r²SCAN predicts that post-spinel Rh<sub>2</sub>CdO<sub>4</sub> has an electronic contribution to the dielectric constant from r2SCAN of 9.37.

the study of a defect (r²SCAN+rVV10, against HSE06's band edges) predicts that a substitutional Ca impurity at the Sb site in Sb<sub>8</sub>Se<sub>9</sub>S<sub>3</sub> (P-1) has a defect formation enthalpy at mid-gap E<sub>F</sub> under the growth conditions most favourable to the defect of 0.45 eV.

LDA predicts that the (130) surface of zirconium indium nitride Zr<sub>3</sub>InN (Cmcm) has a work function Φ of 3.95 eV.

r²SCAN+rVV10 gives PbGeS<sub>2</sub> (P2<sub>1</sub>/c) a formation enthalpy of -0.46 eV atom⁻¹.

RPBE gives the intermetallic Ba<sub>2</sub>Mg<sub>12</sub>Zn<sub>7</sub> (12-31) surface (P-6) a RPBE-calculated carbon adsorption energy ΔE_C* of 2.59 eV.

r²SCAN predicts that the α-sodium disilicate (100) surface has an IP of 5.75 eV.

r²SCAN+rVV10 gives AuCa2N (Cmcm) a theoretical density of 6.25 g/cm³, an energy relative to competing phases of -41 meV atom⁻¹, a cohesive energy per atom of 4.19 eV atom⁻¹ and a total density of states (TDOS) at E<sub>F</sub> of 0.08 per eV per atom.

r²SCAN+rVV10 predicts that In2MoO6 (P42/mnm) has a net magnetization of 0.00 μ_B/atom.

HSE06 gives Mg<sub>4</sub>Se<sub>3</sub>S (R3m) a computed smallest direct gap of 3.69 eV.

r²SCAN predicts that the scheelite-type barium molybdate (001) surface (I4<sub>1</sub>/a) has a surface energy σ of 0.43 J m-2.

r²SCAN+U+rVV10 gives cubic barium titanate a mean atomic volume of 12.7 Å³/atom. As measured, it has a volume of 12.86 Å³/atom (diffraction).

HSE06 predicts that ScTaO<sub>4</sub> (scandium tantalate) (C2/m) has a computed smallest direct gap of 5.70 eV.

r²SCAN+rVV10 gives the magnesium aluminum selenide Mg<sub>2</sub>Al<sub>2</sub>Se<sub>5</sub> (P-3m1) a formation enthalpy of -1.21 eV atom⁻¹.

r²SCAN predicts that the (001) surface of hafnium titanium nitride Hf<sub>3</sub>TiN<sub>2</sub> (C2/m) has a surface energy σ of 2.29 J m-2.

r²SCAN gives intermetallic MnCo<sub>5</sub>Al<sub>4</sub> (P4/mmm) an elongation of the Wulff shape of 1.02, an ECS flatness of 1, a ⟨γ⟩_Wulff of 2.385 J m-2, an energy of formation of a 5 nm nanocrystal of -0.233 eV atom⁻¹ and a sphericity of the Wulff shape of 0.93.

the study of a defect (r²SCAN, against HSE06's band edges) gives interstitial Ni in Ti3W2O12 (Pbcn) a defect formation enthalpy at mid-gap E<sub>F</sub> under the growth conditions most favourable to the defect of -1.11 eV and a ΔE<sub>f</sub> of the interstitial (E<sub>F</sub> at mid-gap, μ of the pure element) of -1.52 eV.